First-principles data

Neutral Au on the Ag site (next to 8 Ag, 2 Au and 2 Sn) in AuAg9InSn (space group P4mm) (24-atom cell) was studied in r²SCAN, where its avg. 1NN radial relaxation around the defect (+ outward, − inward) equals 0.000 Å and its maximum change in position of a host atom equals 0.037 Å. The (11-20) surface of alpha-GeTe (space group R3m) (10.6 Å film) was studied in r²SCAN, where its E_vac − E_CBM equals 4.2 eV. Experimentally, GeTe (R3m) has an electron affinity of 4.2 eV (2e+20 carriers per cm³, from Al-Al2O3-GeTe junction, tunnelling). Within LDA, the (11-20) surface of NiTeSe (space group P3m1) (7.4 Å film) is found to have a γ_surf of 0.9 J/m^2. Within HSE06@PBE, the (11-20) surface of HfSiC2 (space group R3m) (6.6 Å film) is found to have an E_vac − E_CBM of 2.6 eV. Within PET-OMAD-S (machine-learned potential), neutral Pd on the Cd site in Pd5CdAs (space group P4/mmm) (28-atom cell, from the pure elements) is found to have an E_form of 1.2 eV. A thin film exposing the (111) face of aluminum (about 9 Å thick) was studied in r²SCAN, where its mean density of states in a window of roughly ±0.2 eV centred on EF equals 0.435 states/eV per atom. A neutral Au vacancy (8-fold site) in SrAu5 (space group P6/mmm) (36-atom cell) was studied in r²SCAN, where its mean density of states in a window of roughly ±0.4 eV centred on EF equals 0.332 states/eV per atom. A two-dimensional structure of GeBiSbTe2Se2 was studied in PBEsol (remark: doubtful: it includes the strain energy of another functional's geometry), where its mixing enthalpy ΔH_mix with respect to GeBiSbTe4 and GeBiSbSe4 in the same 2D structure equals 16.25 meV atom⁻¹. Cs2NiO2 (space group I4/mmm) was studied in PBEsol, where its maximum local spin moment equals 1.181 μB. Within LDA, epsilon-FeSi-type nickel monosilicide (remark: doubtful: it includes the strain energy of another functional's geometry) is found to have a formation energy of -0.5 eV/atom. When NiSi (Pnma) is measured, the formation enthalpy is -20.6 kcal/mol (298 K). Within PBEsol, a neutral Ca interstitial in Ca2ZnN2 (space group I4/mmm) (25-atom cell, from the pure elements) is found to have an E_form of 2.4 eV. Within LDA, a two-dimensional structure of 2H-tungsten telluride (4 layers) is found to have a calculated bandgap of 0.9 eV. Experimentally, WTe2 (1T') has a band gap of 0.06 eV (monolayer, film, epitaxial, approximate, spin-orbit gap, STS and ARPES). Within LAK, vanadium-site Fe in Ti3V2Ge3 (space group P63/mcm) (1 in 8) (remark: doubtful: it includes the strain energy of another functional's geometry) is found to have a ΔE_sub of 0.8 eV. Within r²SCAN, Ge substituting for Sb in Bi2SbSe3 (space group P-3m1) (1 in 4) is found to have a ΔE_sub of 0.0 eV. A neutral Co vacancy in CoSbS (space group P213) (24-atom cell, from the pure elements) was studied in revPBE (remark: doubtful: it includes the strain energy of another functional's geometry), where its E_form equals 2.1 eV. A two-dimensional structure of NiGaS2Br2 (space group Pmm2) (1 layer) was studied in rVV10 (remark: doubtful), where its mean density of states in a window of roughly ±0.2 eV centred on EF equals 0.430 states/eV per atom and its maximum local spin moment equals 0.095 μB. Within PBEsol, the (100) surface of Si3GeSn2 (space group I-4m2) (4.1 Å film, hydrogen-capped) is found to have a centre-to-centre vertical distance between the film's highest and lowest atoms other than hydrogen of 2.270 Å and a minimum pair distance r_min (H atoms omitted) of 2.379 Å. Within HSE06@PBE, a two-dimensional structure of ordered GaTe0.5Se0.5 (space group R3m) (1 layer) is found to have a calculated bandgap of 1.9 eV. In the lab, GaTe0.5Se0.5 (alloy, monoclinic, C2/m) shows a band gap of 1.8 eV (nanostructure, photoluminescence). Within EAM (force field), AuAg (space group R-3m) is found to have an average volume per atom of 17 A^3/atom. Hf-site Bi (site 2 of 3) in HfTaCN (space group P1) (1 in 6) was studied in PBEsol, where its ΔE_sub equals 7.6 eV. Within PBEsol, HgSnN2 (space group P3m1) is found to have a mean density of states in a window of roughly ±0.2 eV centred on EF of 0.254 states/eV per atom and a ⟨vF⟩ of 1.718 10⁵ m/s. Mg2Cd2TeSe3 (space group C2) was studied in revTPSS, where its calculated bandgap equals 1.7 eV. Within HSE06, Se-site Sb (site 3 of 5) in a sheet of Sn3SSe5 (1 in 15) (remark: doubtful) is found to have an E_vac − E_CBM of 5.6 eV. Within r²SCAN, a neutral Mo vacancy (3-fold site) in HfMoN2 (space group P3) (36-atom cell) is found to have an avg. 1NN radial relaxation around the defect (+ outward, − inward) of 0.049 Å and a maximum change in position of a host atom of 0.074 Å.